Relaxed structures from a DFT study of interstitial Ti in NbO2 (I41/a)

They can include metastable forms and reference structures, such as a clean host or a free molecule. Learned potentials proposed many of the starting structures, and made any amorphous part.

A periodic cell (Nb32O64Ti, charge +4), relaxed in r2SCAN with forces of up to 0.19 eV/Å left:
97
Lattice="-6.8629 -6.8629 -2.9952 -6.8629 6.8629 -2.9952 0 0 -11.981" pbc="T T T"
O -12.052 0.149 -16.442
O -10.615 -1.707 -14.969
O -7.054 1.72 -14.977
O -10.134 1.623 -14.913
Nb -8.685 -1.673 -14.837
O -6.689 5.052 -14.844
Nb -8.528 -5.161 -13.681
Nb -8.58 1.829 -13.671
Nb -5.085 -1.581 -13.58
Nb -5.134 5.016 -13.582
O -5.115 -3.58 -13.415
O -8.535 -3.205 -13.45
O -8.538 -0.157 -13.449
O -5.143 0.371 -13.429
O -5.119 3.027 -13.438
O -8.592 3.803 -13.443
Nb -11.962 -1.627 -13.299
O -12.174 0.423 -13.335
Nb -5.29 -5.146 -12.17
Nb -1.819 -1.707 -12.178
Nb -8.402 -1.68 -12.139
Nb -8.422 5.269 -12.102
O -7.232 -5.188 -11.959
Ti -13.713 0.001 -11.981
O -7.201 1.749 -12.021
O -3.203 1.733 -12.034
O -9.952 1.787 -12.01
O -10.445 -1.698 -11.895
O -6.474 -1.643 -11.906
O -3.739 -1.632 -11.893
Nb -5.289 1.768 -11.852
O -6.461 5.086 -11.885
O -5.086 -3.697 -10.686
O -8.606 3.739 -10.721
Nb -11.98 -1.693 -10.591
O -8.602 -0.261 -10.56
O -1.588 -0.276 -10.564
O -12.239 0.445 -10.597
O -8.604 -3.112 -10.485
O -5.1 0.364 -10.478
O -5.046 3.066 -10.424
Nb -5.114 -1.735 -10.265
Nb -8.572 1.783 -10.308
Nb -8.715 -1.652 -9.194
O -10.195 1.536 -9.086
O -3.046 1.626 -9.066
O -7.039 -4.8 -9.009
Nb -4.947 -4.671 -8.984
O -6.98 1.647 -9.045
Nb -8.761 4.678 -8.989
O -6.67 4.802 -8.97
O -10.66 -1.624 -8.909
O -6.73 -1.645 -8.93
O -3.511 -1.524 -8.889
Nb -4.993 1.647 -8.786
Nb -5.136 -1.773 -7.667
Nb -8.595 1.744 -7.708
O -8.66 -3.061 -7.548
O -8.607 -0.356 -7.501
O -5.104 3.111 -7.496
O -1.466 -0.437 -7.377
O -12.116 0.284 -7.412
O -5.107 0.269 -7.408
Nb -1.729 1.692 -7.384
O -5.106 -3.73 -7.254
O -8.623 3.704 -7.286
O -7.246 -5.081 -6.089
Nb -8.418 -1.755 -6.128
O -9.968 1.637 -6.078
O -7.233 1.65 -6.069
O -3.262 1.705 -6.078
O -3.756 -1.78 -5.968
O -6.507 -1.741 -5.952
O -6.476 5.196 -6.015
Nb -5.284 -5.262 -5.874
O -10.501 -1.724 -5.938
Nb -11.889 1.716 -5.796
Nb -5.305 1.688 -5.833
Nb -8.417 5.154 -5.803
Nb -1.744 1.632 -4.675
O -1.532 -0.417 -4.639
O -8.589 3.588 -4.558
O -5.113 -3.796 -4.53
O -8.585 -3.018 -4.536
O -8.562 -0.365 -4.543
O -5.17 0.165 -4.528
O -5.173 3.214 -4.528
Nb -8.573 -5.004 -4.393
Nb -8.619 1.589 -4.396
Nb -5.128 -1.822 -4.304
Nb -5.176 5.169 -4.293
O -7.016 -5.045 -3.133
O -3.572 -1.614 -3.063
Nb -5.022 1.682 -3.138
O -6.651 -1.715 -2.995
O -3.091 1.711 -3.006
O -1.653 -0.141 -1.529

A periodic cell (Nb32O64Ti, charge +2), relaxed in r2SCAN with forces of up to 0.21 eV/Å left:
97
Lattice="-6.8629 -6.8629 -2.9952 -6.8629 6.8629 -2.9952 0 0 -11.981" pbc="T T T"
Nb -12.001 -1.632 -16.58
O -12.247 0.446 -16.548
Nb -8.755 -1.669 -15.115
O -7.233 -4.883 -14.977
O -10.216 1.643 -15.044
O -7.006 1.763 -15.036
Nb -8.788 4.753 -15.013
Ti -6.838 6.824 -14.962
O -6.77 -1.734 -14.861
O -10.689 -1.6 -14.893
Nb -5.158 -1.866 -13.655
Nb -8.596 1.866 -13.724
O -8.558 -0.17 -13.58
O -8.678 -3.131 -13.494
O -5.053 0.167 -13.464
O -12.115 0.198 -13.38
O -5.031 3.177 -13.427
O -8.656 3.788 -13.271
O -5.204 -3.81 -13.228
Nb -8.483 -1.605 -12.256
Nb -5.284 1.652 -12.151
O -9.938 1.641 -12.097
O -7.24 -5.139 -12.031
O -3.038 1.589 -12.021
O -7.209 1.69 -12.006
O -6.536 5.141 -11.972
O -3.817 -1.783 -11.923
O -10.445 -1.654 -11.947
O -6.535 -1.648 -11.949
Nb -11.879 1.704 -11.85
Nb -8.49 5.181 -11.764
Nb -5.254 -5.198 -11.688
O -8.539 -3.019 -10.734
O -5.057 3.045 -10.676
O -1.543 -0.381 -10.604
O -5.168 -3.685 -10.452
O -8.571 -0.386 -10.463
O -12.067 0.15 -10.502
O -8.684 3.602 -10.497
O -5.167 0.413 -10.448
Nb -8.669 1.557 -10.416
Nb -1.774 1.687 -10.44
Nb -8.617 -4.967 -10.317
Nb -5.202 -1.542 -10.337
Nb -5.188 5.005 -10.27
O -3.627 -1.56 -9.104
O -7.097 1.769 -9.072
O -7.02 -5.065 -9.048
Nb -8.704 -2.02 -9.018
O -10.607 -1.743 -8.97
O -3.164 1.761 -9.012
O -6.66 -1.738 -8.922
O -10.118 1.584 -8.854
Nb -5.132 2.046 -8.94
O -6.774 5.089 -8.901
Nb -8.582 -4.992 -7.727
Nb -5.157 4.989 -7.668
Nb -5.098 -1.525 -7.565
O -8.551 -0.371 -7.554
Nb -8.547 1.561 -7.61
O -5.072 -3.596 -7.483
O -1.715 -0.117 -7.494
O -5.188 0.426 -7.517
O -8.605 3.686 -7.544
O -12.245 0.436 -7.379
O -8.584 -3.048 -7.303
Nb -12.03 -1.651 -7.339
O -5.208 3.041 -7.229
Nb -8.461 5.19 -6.301
Nb -5.193 -5.17 -6.222
Nb -1.884 -1.679 -6.141
O -7.206 -5.157 -6.029
O -6.513 -1.662 -6.002
O -10.499 -1.612 -6.029
O -7.228 1.696 -6.019
O -3.318 1.655 -6.019
O -9.981 1.804 -6.042
O -6.525 5.15 -5.952
O -3.832 -1.649 -5.869
Nb -8.454 -1.64 -5.798
Nb -5.275 1.639 -5.706
O -8.61 3.815 -4.761
O -5.203 -3.785 -4.7
O -1.682 -0.176 -4.585
O -8.665 -3.2 -4.529
O -8.613 -0.125 -4.496
O -5.095 3.137 -4.452
O -5.225 0.185 -4.379
Nb -8.606 1.882 -4.32
Nb -5.183 -1.849 -4.244
Nb -4.996 -4.746 -2.974
O -3.541 -1.632 -2.953
O -3.054 1.635 -3.036
Nb -5.055 1.679 -2.889
O -6.707 4.785 -2.943
Nb -1.702 1.644 -1.576
O -1.507 -0.419 -1.397

A periodic cell (Nb32O64Ti), relaxed in r2SCAN with forces of up to 0.24 eV/Å left:
97
Lattice="-6.8629 -6.8629 -2.9952 -6.8629 6.8629 -2.9952 0 0 -11.981" pbc="T T T"
O -12.022 0.149 -16.49
Nb -8.68 -2.046 -15.005
O -10.585 -1.744 -14.954
O -7.056 1.753 -15.039
O -10.107 1.571 -14.88
O -6.734 5.066 -14.885
Nb -8.548 -5.004 -13.703
Nb -5.115 4.989 -13.659
Nb -5.09 -1.518 -13.573
Nb -8.532 1.534 -13.631
O -5.053 -3.591 -13.471
O -8.531 -0.396 -13.523
O -5.172 0.422 -13.5
O -8.589 3.679 -13.521
O -12.198 0.434 -13.371
O -8.553 -3.056 -13.286
Nb -12.011 -1.633 -13.332
O -5.18 3.038 -13.232
Nb -8.43 5.19 -12.286
Nb -5.249 -5.162 -12.208
Nb -1.856 -1.701 -12.121
O -7.19 -5.155 -11.993
O -6.49 -1.678 -11.981
O -10.483 -1.614 -12.013
Ti -13.715 0.003 -11.982
O -3.304 1.649 -12.012
O -7.201 1.689 -12.014
O -9.923 1.757 -12.031
O -6.495 5.146 -11.952
O -3.796 -1.63 -11.881
Nb -8.437 -1.661 -11.774
Nb -5.258 1.646 -11.695
O -8.588 3.801 -10.752
O -5.078 -3.77 -10.701
Nb -12 -1.605 -10.597
O -1.625 -0.192 -10.587
O -12.215 0.459 -10.568
O -8.655 -3.208 -10.52
O -8.58 -0.146 -10.473
O -5.073 3.15 -10.454
O -5.196 0.192 -10.378
Nb -8.576 1.869 -10.299
Nb -5.144 -1.842 -10.241
Nb -8.737 -1.684 -9.11
O -3.03 1.622 -9.064
O -6.965 1.763 -9.068
O -7.026 -4.796 -9.021
Nb -4.937 -4.718 -8.958
O -10.194 1.617 -9.036
Nb -8.769 4.725 -9.018
O -6.68 4.802 -8.953
O -6.741 -1.757 -8.907
O -10.677 -1.616 -8.909
O -3.513 -1.609 -8.938
Nb -4.969 1.69 -8.865
Nb -5.131 -1.862 -7.675
Nb -8.562 1.849 -7.733
O -8.51 -0.185 -7.597
O -8.632 -3.143 -7.52
O -5.127 0.152 -7.501
O -5.052 3.214 -7.453
O -1.491 -0.453 -7.405
O -12.083 0.199 -7.388
Nb -1.706 1.611 -7.378
O -8.629 3.777 -7.275
O -5.119 -3.795 -7.223
Nb -8.449 -1.638 -6.278
Nb -5.27 1.667 -6.199
O -9.91 1.638 -6.095
O -7.212 -5.139 -6.023
O -6.507 -1.683 -5.961
O -10.403 -1.643 -5.964
O -3.223 1.621 -5.962
O -7.217 1.685 -5.993
O -6.517 5.161 -5.982
O -3.784 -1.751 -5.943
Nb -11.851 1.707 -5.855
Nb -8.458 5.17 -5.767
Nb -5.277 -5.184 -5.689
O -8.528 -3.031 -4.742
O -5.154 3.062 -4.688
O -1.509 -0.427 -4.604
Nb -1.696 1.641 -4.644
O -5.119 -3.671 -4.455
O -8.536 -0.415 -4.476
O -5.176 0.403 -4.451
O -8.655 3.598 -4.504
Nb -8.618 1.525 -4.402
Nb -8.592 -4.982 -4.316
Nb -5.175 -1.528 -4.344
Nb -5.16 5.011 -4.272
O -6.973 -5.059 -3.089
O -3.6 -1.564 -3.094
O -3.121 1.751 -3.021
Nb -5.027 2.052 -2.969
O -6.652 -1.745 -2.936
O -1.684 -0.142 -1.485

A periodic cell (Nb32O64Ti, charge +1, atomic moments summing to 0.9 μB), relaxed in r2SCAN with forces of up to 0.25 eV/Å left:
97
Lattice="-6.8629 -6.8629 -2.9952 -6.8629 6.8629 -2.9952 0 0 -11.981" pbc="T T T"
O -12.085 0.163 -16.454
O -10.612 -1.663 -15.065
Nb -8.685 4.806 -14.97
Nb -8.708 -1.706 -14.878
O -10.179 1.716 -14.914
O -6.993 1.777 -14.925
Nb -5.148 -1.605 -13.676
Nb -8.59 1.883 -13.675
Nb -5.127 5.032 -13.67
O -8.492 -3.24 -13.487
O -8.483 -0.156 -13.531
O -12.024 0.322 -13.547
O -5.107 3.071 -13.459
O -5.151 -3.575 -13.413
O -5.106 0.357 -13.45
Nb -11.959 -1.613 -13.347
O -8.583 3.828 -13.241
Nb -5.287 -5.163 -12.158
Nb -8.411 -1.677 -12.224
O -6.472 -1.656 -11.956
O -3.739 -1.682 -11.98
O -9.946 1.615 -12.022
O -6.508 5.14 -12.022
O -7.231 -5.162 -11.889
O -10.405 -1.603 -11.938
Nb -11.891 1.615 -11.851
O -3.197 1.594 -11.876
O -7.22 1.749 -11.93
Nb -5.286 1.709 -11.926
Nb -8.416 5.229 -11.729
O -8.638 -3.07 -10.714
O -5.039 3.284 -10.718
Nb -1.597 1.524 -10.599
O -1.623 -0.414 -10.503
O -8.661 3.726 -10.485
O -5.115 -3.796 -10.432
Nb -5.089 -1.878 -10.384
O -8.409 -0.408 -10.397
O -12.052 0.151 -10.368
Nb -8.593 -4.998 -10.258
O -5.404 0.286 -10.341
Nb -8.649 1.653 -10.341
O -7.033 2.032 -9.057
Nb -4.932 1.964 -9.106
O -6.702 5.156 -9.114
O -7.023 -5.143 -8.981
Nb -8.794 -2.143 -8.965
O -6.705 -2.018 -9.025
O -10.658 -1.766 -9.034
O -3.588 -1.613 -9.048
Ti -6.975 0.013 -8.976
O -3.045 1.686 -9.048
O -10.15 1.658 -8.937
Nb -8.653 -4.996 -7.687
Nb -5.117 -1.649 -7.65
O -5.387 0.385 -7.656
Nb -5.159 5.07 -7.716
O -5.035 -3.652 -7.556
O -8.383 -0.457 -7.564
Nb -8.617 1.647 -7.63
O -12.031 0.366 -7.532
O -8.61 3.677 -7.487
Nb -11.998 -1.555 -7.353
O -1.708 -0.189 -7.429
O -5.152 3.118 -7.43
O -8.672 -3.07 -7.225
Nb -5.332 -5.13 -6.155
Nb -8.418 5.206 -6.218
O -3.788 -1.647 -6.057
O -3.369 1.621 -6.117
O -7.268 -5.123 -5.991
O -6.505 -1.752 -6.048
O -10.441 -1.597 -6.042
O -9.982 1.637 -5.996
O -7.27 1.708 -6.012
O -6.511 5.143 -5.984
Nb -1.846 -1.681 -5.899
Nb -11.918 1.736 -5.84
Nb -5.32 1.724 -5.825
Nb -8.424 -1.684 -5.712
O -8.619 3.802 -4.709
O -5.109 -3.768 -4.55
O -5.2 0.156 -4.569
O -5.124 3.264 -4.553
O -8.583 -3.186 -4.463
O -1.754 -0.146 -4.53
Nb -5.101 -1.84 -4.351
O -8.537 -0.194 -4.428
Nb -8.607 1.86 -4.292
O -7.045 -5.155 -3.157
Nb -5.041 1.704 -3.189
O -6.666 -1.717 -3.086
O -3.596 -1.658 -2.968
O -3.098 1.701 -2.951
O -6.691 5.088 -3.04
O -1.702 -0.404 -1.471
Nb -1.759 1.52 -1.373

A periodic cell (Nb32O64Ti, charge +3, atomic moments summing to 0.9 μB), relaxed in r2SCAN with forces of up to 0.22 eV/Å left:
97
Lattice="-6.8629 -6.8629 -2.9952 -6.8629 6.8629 -2.9952 0 0 -11.981" pbc="T T T"
Nb -12 -1.644 -16.58
O -12.229 0.441 -16.555
Nb -8.753 -1.672 -15.1
O -7.244 -4.914 -14.969
O -10.217 1.651 -15.043
Nb -8.783 4.752 -15.015
O -6.734 -1.71 -14.868
O -10.684 -1.602 -14.899
Nb -8.593 1.867 -13.727
Nb -5.149 -1.852 -13.631
O -8.551 -0.169 -13.579
O -8.659 -3.13 -13.495
O -12.105 0.207 -13.384
O -5.049 0.162 -13.435
O -5.035 3.17 -13.436
O -8.646 3.79 -13.276
O -5.193 -3.802 -13.249
Nb -8.487 -1.596 -12.244
O -9.94 1.646 -12.11
Nb -5.293 1.657 -12.14
O -7.238 -5.14 -12.041
O -10.449 -1.665 -11.956
O -6.532 -1.643 -11.959
O -3.04 1.594 -12.017
O -7.217 1.693 -12.001
O -6.533 5.146 -11.978
O -3.812 -1.777 -11.927
Nb -11.88 1.712 -11.841
Nb -8.488 5.186 -11.769
Nb -5.262 -5.194 -11.688
O -8.534 -3.019 -10.732
O -5.048 3.053 -10.675
O -1.531 -0.364 -10.61
O -5.174 -3.681 -10.457
O -8.58 -0.385 -10.462
O -12.064 0.155 -10.497
O -8.685 3.604 -10.5
O -5.169 0.415 -10.444
Nb -8.686 1.563 -10.426
Nb -1.801 1.701 -10.429
Nb -8.612 -4.969 -10.315
Nb -5.2 -1.544 -10.337
Nb -5.192 5.014 -10.276
O -3.627 -1.557 -9.105
O -7.111 1.767 -9.077
O -7.019 -5.07 -9.042
Nb -8.698 -2.022 -9.015
O -10.605 -1.745 -8.972
O -3.171 1.766 -9.006
O -6.658 -1.727 -8.927
Nb -5.15 2.045 -8.942
O -6.773 5.099 -8.895
O -10.116 1.591 -8.841
Nb -8.581 -4.995 -7.722
Nb -5.155 4.997 -7.669
Nb -5.1 -1.523 -7.566
O -8.551 -0.375 -7.55
Nb -8.544 1.556 -7.604
O -5.074 -3.588 -7.476
O -1.716 -0.116 -7.496
O -5.188 0.432 -7.518
O -8.607 3.689 -7.538
O -12.239 0.421 -7.373
O -8.579 -3.052 -7.302
Nb -12.015 -1.667 -7.348
O -5.212 3.046 -7.234
Nb -8.45 5.186 -6.296
Nb -5.188 -5.166 -6.218
Nb -1.873 -1.68 -6.145
O -7.205 -5.164 -6.021
O -6.512 -1.664 -5.998
O -10.497 -1.626 -6.026
O -7.23 1.702 -6.017
O -3.315 1.662 -6.019
O -9.988 1.781 -6.047
O -6.53 5.151 -5.952
O -3.827 -1.656 -5.872
Nb -8.459 -1.644 -5.794
Nb -5.272 1.647 -5.715
O -8.651 3.812 -4.767
O -5.223 -3.78 -4.678
O -1.698 -0.184 -4.572
O -8.648 -3.201 -4.52
O -8.605 -0.133 -4.49
O -5.227 0.183 -4.404
O -5.091 3.131 -4.442
Nb -5.176 -1.837 -4.278
Nb -8.612 1.877 -4.323
O -7.006 1.75 -3.073
Nb -5.002 -4.788 -2.972
O -3.573 -1.614 -2.959
O -3.06 1.632 -3.032
O -6.704 4.781 -2.956
Ti -6.829 6.81 -2.98
Nb -5.065 1.666 -2.88
Nb -1.707 1.643 -1.58
O -1.505 -0.421 -1.395

A periodic cell (Nb32O64Ti, charge +5, atomic moments summing to 0.9 μB), relaxed in r2SCAN with forces of up to 0.19 eV/Å left:
97
Lattice="-6.8629 -6.8629 -2.9952 -6.8629 6.8629 -2.9952 0 0 -11.981" pbc="T T T"
O -12.045 0.149 -16.437
O -10.605 -1.716 -14.959
O -7.065 1.722 -14.976
O -10.145 1.623 -14.911
Nb -8.668 -1.678 -14.845
O -6.681 5.056 -14.842
Nb -8.536 -5.16 -13.679
Nb -8.589 1.828 -13.672
Nb -5.07 -1.588 -13.579
Nb -5.127 5.017 -13.582
O -8.541 -0.159 -13.454
O -5.123 -3.584 -13.407
O -8.525 -3.206 -13.448
O -5.145 0.371 -13.428
O -5.12 3.029 -13.432
O -8.59 3.805 -13.442
Nb -11.926 -1.662 -13.299
O -12.186 0.381 -13.332
Nb -5.307 -5.153 -12.165
Nb -1.807 -1.706 -12.182
Nb -8.369 -1.677 -12.149
Nb -8.408 5.266 -12.107
Ti -13.714 0.002 -11.982
O -3.208 1.73 -12.033
O -9.957 1.782 -12.009
O -7.204 1.75 -12.024
O -7.245 -5.188 -11.944
O -10.413 -1.706 -11.901
O -6.453 -1.644 -11.897
O -3.727 -1.638 -11.893
Nb -5.297 1.758 -11.857
O -6.45 5.094 -11.874
O -5.088 -3.706 -10.676
O -8.593 3.744 -10.72
Nb -11.945 -1.716 -10.592
O -8.588 -0.257 -10.574
O -1.578 -0.275 -10.56
O -12.237 0.415 -10.598
O -8.599 -3.106 -10.481
O -5.104 0.362 -10.473
O -5.055 3.063 -10.419
Nb -5.095 -1.741 -10.263
Nb -8.583 1.785 -10.312
Nb -8.697 -1.629 -9.196
O -10.209 1.532 -9.096
O -3.059 1.625 -9.058
O -7.044 -4.829 -9.007
Nb -4.948 -4.683 -8.979
O -6.99 1.657 -9.045
Nb -8.759 4.69 -8.995
O -6.665 4.833 -8.967
O -6.718 -1.653 -8.929
O -10.647 -1.622 -8.917
O -3.498 -1.523 -8.879
Nb -5.01 1.629 -8.783
Nb -5.125 -1.777 -7.663
Nb -8.613 1.749 -7.711
O -8.652 -3.057 -7.554
O -8.603 -0.355 -7.504
O -5.108 3.108 -7.498
O -1.469 -0.407 -7.376
O -12.127 0.283 -7.415
O -5.12 0.264 -7.397
Nb -1.763 1.717 -7.382
O -5.116 -3.736 -7.255
O -8.621 3.713 -7.298
O -7.257 -5.088 -6.1
Nb -8.411 -1.747 -6.121
O -9.979 1.644 -6.079
O -7.254 1.652 -6.079
O -3.295 1.713 -6.073
O -3.75 -1.776 -5.966
O -6.462 5.196 -6.03
Nb -5.298 -5.259 -5.868
O -10.497 -1.724 -5.94
O -6.503 -1.743 -5.949
Nb -11.901 1.714 -5.792
Nb -5.339 1.684 -5.825
Nb -8.4 5.16 -5.809
Nb -1.782 1.667 -4.675
O -1.521 -0.374 -4.642
O -8.582 3.591 -4.567
O -5.116 -3.798 -4.532
O -8.585 -3.02 -4.542
O -8.56 -0.364 -4.545
O -5.168 0.166 -4.521
O -5.182 3.215 -4.529
Nb -8.58 -5.007 -4.393
Nb -8.635 1.595 -4.396
Nb -5.119 -1.821 -4.302
Nb -5.169 5.168 -4.295
O -7.025 -5.05 -3.135
O -3.562 -1.614 -3.065
Nb -5.04 1.686 -3.131
O -6.641 -1.716 -2.995
O -3.102 1.722 -3.014
O -1.661 -0.141 -1.535

A periodic cell (Nb32O64Ti, charge +5, net moment 1 μB), relaxed in HSE06 with forces of up to 0.14 eV/Å left:
97
Lattice="-6.8629 -6.8629 -2.9952 -6.8629 6.8629 -2.9952 0 0 -11.981" pbc="T T T"
O -12.029 0.165 -16.435
O -7.065 1.728 -14.975
O -10.605 -1.717 -14.945
O -10.122 1.666 -14.937
Nb -8.698 -1.678 -14.835
Nb -8.555 -5.156 -13.682
Nb -8.581 1.829 -13.683
Nb -5.099 -1.595 -13.613
Nb -5.136 5.022 -13.624
O -8.536 -3.205 -13.455
O -8.564 -0.157 -13.457
O -8.556 3.813 -13.451
O -5.141 -3.612 -13.434
O -5.148 0.354 -13.444
O -5.126 3.044 -13.437
Nb -11.961 -1.656 -13.294
O -12.175 0.355 -13.345
Nb -5.314 -5.146 -12.175
Nb -8.382 -1.676 -12.177
Nb -1.836 -1.696 -12.181
Nb -8.407 5.26 -12.1
Ti -13.713 0.001 -11.982
O -7.192 1.735 -12.011
O -3.199 1.719 -12.024
O -9.973 1.821 -12.003
O -7.225 -5.165 -11.945
O -10.449 -1.724 -11.934
O -6.501 -1.662 -11.924
O -3.725 -1.657 -11.927
Nb -5.319 1.752 -11.891
O -6.476 5.106 -11.906
O -5.093 -3.721 -10.669
O -8.586 3.754 -10.702
Nb -11.965 -1.738 -10.628
O -12.214 0.422 -10.584
O -8.603 -0.295 -10.52
O -1.605 -0.288 -10.529
O -5.114 0.396 -10.481
O -5.089 3.025 -10.469
O -8.606 -3.07 -10.439
Nb -5.108 -1.769 -10.265
Nb -8.581 1.801 -10.272
Nb -8.704 -1.622 -9.158
O -10.206 1.578 -9.056
O -7.038 -4.829 -9.001
Nb -4.942 -4.674 -8.985
O -6.701 -1.666 -8.955
O -10.641 -1.647 -8.953
O -7.006 1.672 -9.019
O -3.065 1.652 -9.021
Nb -8.765 4.681 -8.99
O -6.671 4.832 -8.973
O -3.5 -1.57 -8.919
Nb -5.003 1.626 -8.818
Nb -5.126 -1.794 -7.703
Nb -8.599 1.776 -7.709
O -8.617 -3.019 -7.506
O -8.593 -0.389 -7.494
O -5.105 0.302 -7.453
O -5.101 3.074 -7.537
O -1.492 -0.414 -7.389
O -12.101 0.295 -7.446
O -5.122 -3.747 -7.273
Nb -12.014 -1.7 -7.288
Nb -1.742 1.743 -7.347
O -8.614 3.728 -7.305
O -7.232 -5.1 -6.068
Nb -8.388 -1.743 -6.086
O -7.207 1.669 -6.051
O -3.735 -1.814 -5.972
O -10.508 -1.713 -5.95
O -6.515 -1.729 -5.963
O -9.982 1.664 -6.046
O -3.257 1.732 -6.04
O -6.482 5.173 -6.029
Nb -5.3 -5.254 -5.875
Nb -11.872 1.704 -5.794
Nb -5.325 1.683 -5.798
Nb -8.393 5.153 -5.799
Nb -1.747 1.662 -4.679
O -1.531 -0.347 -4.63
O -5.151 -3.806 -4.524
O -8.58 -3.037 -4.537
O -8.558 -0.347 -4.53
O -5.143 0.164 -4.518
O -5.171 3.212 -4.52
O -8.565 3.619 -4.54
Nb -8.57 -5.013 -4.351
Nb -8.608 1.602 -4.362
Nb -5.126 -1.823 -4.291
O -7.037 -5.096 -3.083
Nb -5.01 1.684 -3.141
O -6.641 -1.721 -2.999
O -3.584 -1.658 -3.038
O -3.101 1.724 -3.03
O -6.67 5.103 -2.911
O -1.678 -0.158 -1.539

A periodic cell (Nb32O64Ti, charge +4), relaxed in HSE06 with forces of up to 0.16 eV/Å left:
97
Lattice="-6.8629 -6.8629 -2.9952 -6.8629 6.8629 -2.9952 0 0 -11.981" pbc="T T T"
O -12.033 0.167 -16.44
O -10.614 -1.698 -14.96
O -7.054 1.728 -14.972
O -10.112 1.673 -14.945
Nb -8.718 -1.675 -14.831
Nb -8.553 -5.158 -13.684
Nb -8.575 1.832 -13.681
Nb -5.117 -1.588 -13.617
Nb -5.141 5.018 -13.624
O -8.556 -3.204 -13.457
O -8.57 -0.155 -13.456
O -8.56 3.81 -13.453
O -5.139 -3.612 -13.444
O -5.15 0.351 -13.448
O -5.122 3.041 -13.439
Nb -12.005 -1.608 -13.294
O -12.166 0.417 -13.348
Nb -5.3 -5.139 -12.18
Nb -8.417 -1.677 -12.172
Nb -1.849 -1.697 -12.173
Nb -8.422 5.262 -12.09
O -7.214 -5.164 -11.968
Ti -13.714 0.002 -11.982
O -7.191 1.735 -12.013
O -3.198 1.716 -12.026
O -9.969 1.827 -12.001
O -10.488 -1.706 -11.933
O -6.526 -1.663 -11.935
O -3.737 -1.654 -11.93
Nb -5.313 1.753 -11.877
O -6.484 5.102 -11.923
O -5.097 -3.709 -10.682
O -8.591 3.748 -10.701
Nb -12.008 -1.695 -10.629
O -12.21 0.46 -10.582
O -8.616 -0.297 -10.51
O -1.614 -0.291 -10.529
O -5.117 0.39 -10.484
O -5.084 3.019 -10.471
O -8.614 -3.069 -10.447
Nb -5.128 -1.76 -10.267
Nb -8.571 1.798 -10.269
Nb -8.725 -1.652 -9.167
O -7.036 -4.797 -8.993
Nb -4.943 -4.664 -8.994
O -6.711 -1.662 -8.953
O -10.193 1.583 -9.042
O -3.055 1.645 -9.033
O -6.996 1.668 -9.021
Nb -8.764 4.671 -8.98
O -6.671 4.802 -8.983
O -10.651 -1.64 -8.941
O -3.514 -1.575 -8.932
Nb -4.982 1.656 -8.81
Nb -5.136 -1.791 -7.705
Nb -8.579 1.768 -7.707
O -8.622 -3.012 -7.503
O -8.59 -0.383 -7.491
O -5.092 0.304 -7.464
O -5.094 3.074 -7.529
O -1.496 -0.452 -7.392
O -12.091 0.297 -7.445
O -5.117 -3.741 -7.274
Nb -12.016 -1.699 -7.286
Nb -1.699 1.699 -7.346
O -8.611 3.717 -7.292
O -7.223 -5.096 -6.051
Nb -8.394 -1.744 -6.1
O -3.738 -1.821 -5.974
O -6.516 -1.728 -5.961
O -9.97 1.661 -6.043
O -7.181 1.67 -6.039
O -3.218 1.714 -6.041
O -6.493 5.171 -6.006
Nb -5.284 -5.257 -5.885
O -10.508 -1.71 -5.947
Nb -11.858 1.705 -5.801
Nb -5.29 1.684 -5.804
Nb -8.407 5.147 -5.794
Nb -1.702 1.614 -4.68
O -1.541 -0.41 -4.626
O -5.147 -3.804 -4.521
O -8.585 -3.035 -4.535
O -8.557 -0.344 -4.526
O -5.137 0.162 -4.52
O -5.151 3.211 -4.518
O -8.568 3.619 -4.53
Nb -8.565 -5.009 -4.351
Nb -8.589 1.595 -4.358
Nb -5.132 -1.826 -4.294
O -7.032 -5.095 -3.077
Nb -4.989 1.681 -3.145
O -6.652 -1.721 -3.003
O -3.595 -1.665 -3.03
O -3.092 1.704 -3.015
O -6.674 5.101 -2.917
O -1.674 -0.16 -1.533
